{"compound": "sulvanite-type Cu3NbSe4", "system": "at the r2SCAN geometry", "expt.": "band gap = 2.13 eV (optical)", "method": "G0W0@HSE06", "theoretical band gap [eV]": 2.51}
{"compound": "Cs2AgSbCl6 double perovskite", "space_group": "Fm-3m", "system": "based on the r²SCAN-rVV10 crystal structure", "method": "G0W0@PBE", "theoretical band gap [eV]": 2.74}
{"compound": "CsHgFe2Cl8", "space_group": "C2", "method": "hybrid DFT (HSE06)", "theoretical band gap [eV]": 0.31}
{"compound": "Cu3SbSe3", "space_group": "Pnma", "system": "on the r2SCAN structure", "expt.": "band gap = 0.95 eV (powder, 295 K, optical absorption edge)", "method": "G0W0@PBE", "theoretical band gap [eV]": 1.29}